First-principles data

AgCuO₂ (space group C2/m), -1% (001) biaxial strain; PBE; volume: 13 A^3/atom [measured: unstrained AgCuO2 (R-3m): volume 12.39 Å³/atom (diffraction)]
ordered Cd₀.₂₅Zn₀.₇₅Se (space group Amm2); PBEsol; volume: 24 A^3/atom
HfZrTiN3 (space group P3m1), +3% biaxial strain in the (0001) plane; PET-MAD-S 1.6 (machine-learned potential); volume: 12 A^3/atom
Si2GeSn (space group R3m); PBE; volume: 25 A^3/atom
YScSi₂O₇ (space group C2); PBE; volume: 12 A^3/atom
ordered Ga₀.₅Al₀.₅Bi (space group Pmc2₁); MACE-MPA-0 (machine-learned potential); volume: 33 A^3/atom
Zr₂CN (space group C2/m); r2SCAN; volume: 13 A^3/atom
Ba2TiZrO6 (space group P4mm); rigid-ion Morse (force field) (remark: doubtful); volume: 14 A^3/atom
15R-ZnS (space group R3m), -2% biaxial strain in the (0001) plane; PET-OMAD-S (machine-learned potential); volume: 19 A^3/atom [measured: unstrained ZnS (15-layer polytype, R3m): volume 19.85 Å³/atom (diffraction)]
Cu₃HgC (space group Pm3̄m), -1.2% (001) biaxial strain; MACE-MPA-0 (machine-learned potential); volume: 13 A^3/atom
rock-salt ScN (space group Fm-3m); SCAN; volume: 11 A^3/atom [measured: volume 10.94 Å³/atom (diffraction)]
TiAgAl₂ (space group Fm3̄m); RPBE; volume: 17 A^3/atom